Calculated properties

Crystal; Space group; Case; Method; Remark; Result; lab value
Hf-Ru-Ir-Al compound HfRuIrAl; F-43m; [111] axis strained by +2%, remaining dimensions unchanged; r2SCAN; -; "strain-induced change in total energy 7.102 meV per atom; uniaxial stress σ (positive in tension) 7.469 GPa"; -
CdGaSbSe; R3m; -; DD-r²SCANH; -; calculated electronic band gap 0.99 eV; -
RbCuSe (rubidium copper selenide); I4/mmm; -; MACE-MPA-0 (machine-learned potential); without LO-TO splitting; highest-frequency Γ mode without LO–TO splitting 325 1/cm; -
Co₂NiSi₃P₆; C2; +2.4% biaxial strain in (010), no Poisson relaxation; r2SCAN; -; "DOS near E_F (about ±0.4 eV) 0.493 states/eV per atom; strain-induced change in total energy 15.65 meV per atom; avg. in-plane stress (+ = tension) 5.992 GPa"; -
cadmium thiogallate; P-42m; -; N12; without LO-TO splitting; highest-frequency Γ mode without LO–TO splitting 347 1/cm; CdGa2S4 (I-4): highest zone-centre phonon 363 cm⁻¹ (single crystal, room-temperature Raman)
SrMg₂H₆ (strontium magnesium hydride); P4/mmm; at a pressure of 4 GPa; optB86b-vdW; without LO-TO splitting; highest-frequency Γ mode without LO–TO splitting 1959 1/cm; -
CuAgZnSiSTe3; P1; +0.8% biaxial strain in the (001) plane; LDA; doubtful: the gap is so narrow that the bands may be crossed or inverted; calculated electronic band gap 0.13 eV; -
SrCaGe2TeS3; Pm; -; MS-B86bl; -; formation energy from the elements -0.97 eV atom⁻¹; -
BaLaMnO₄ (barium lanthanum manganese oxide); I4mm; -; optB88-vdW; doubtful: it includes the strain energy of another functional's geometry; formation energy from the elements -2.96 eV atom⁻¹; -
W₂ReS₅Te; Cm; -; rVV10; -; bulk modulus B_0 47 GPa; -
copper aluminum disulfide; P6₃/mmc; [11-20] axis strained by +2.4%, remaining dimensions unchanged; r2SCAN; -; "average distance from each atom to its closest neighbor 2.206 Å; shortest S–neighbor distance in the first coordination shell 2.138 Å; maximum first-shell S–neighbour separation r_max 2.138 Å"; -
Nb-Co-Zn compound NbCo₂Zn; Fm-3m; +2.4% biaxial strain in (001), no Poisson relaxation; PBEsol; -; calculated electronic band gap 0.00 eV; -
Sc-Pd compound Sc₅Pd; C2/m; -; PBEsol; without LO-TO splitting; highest-frequency Γ mode without LO–TO splitting 237 1/cm; -
KZn₂AlO₄ (potassium zinc aluminum oxide); I-42m; -; r2SCAN; -; m_e* 0.31 m_e; -
Na₅Ge₂ (sodium germanide); R-3m; -; LDA; -; formation energy from the elements -0.06 eV atom⁻¹; -
Se₅S₃; P1; -; PET-OMAD-S+D3(BJ) (machine-learned potential); without LO-TO splitting; highest-frequency Γ mode without LO–TO splitting 403 1/cm; -